Simulation summary

monoclinic PdPS (P2/c) | r2SCAN+rVV10 | theoretical band gap 1.20 eV; vs lab value: PdPS (Pbcn): band gap = 1.45 eV
CsSiI3 (Pm-3m) | HSE06 | theoretical band gap 0.00 eV
La2GeI2 (R-3m) | HSE06 | theoretical band gap 0.70 eV
CuAu-I-type Ga₂SbAs | HSE06 | theoretical band gap 0.57 eV; vs lab value: GaAs0.5Sb0.5 (alloy, F-43m): band gap = 0.81 eV
Li5CuI3Br3 (P31m) | HSE06 | theoretical band gap 4.28 eV
rhombohedral LaAu₃In₄ (R3̄m) | r2SCAN | theoretical band gap 0.00 eV
monoclinic Cd₂(AsO₄)F (C2/c) | HSE06 | theoretical band gap 3.69 eV
KAu5 (P6/mmm) | r2SCAN+rVV10 | theoretical band gap 0.00 eV
hexagonal Bi₂Ti₂Po₂S₃ (P6̄m2) | LDA | theoretical band gap 0.00 eV
tetragonal Cs₄SnSiP₄ (P4̄2m) | DD-r2SCANH with spin-orbit coupling | theoretical band gap 2.12 eV
tetragonal ScPS₄ (P4/nbm) | GW (G0W0@r2SCAN) | theoretical band gap 2.46 eV
delafossite AgLuO₂ | HSE06 | theoretical band gap 3.52 eV
orthorhombic K₆HfTi₂O₉ (Amm2) | HSE06 | theoretical band gap 5.32 eV
rhombohedral BaSi(BO₃)₂ (R3̄) | HSE06 | theoretical band gap 6.70 eV
Li2ThAs2 (P-3m1) | HSE06 | theoretical band gap 1.46 eV
tetragonal Li₂Hg₃ (P4/mbm) | r2SCAN | theoretical band gap 0.00 eV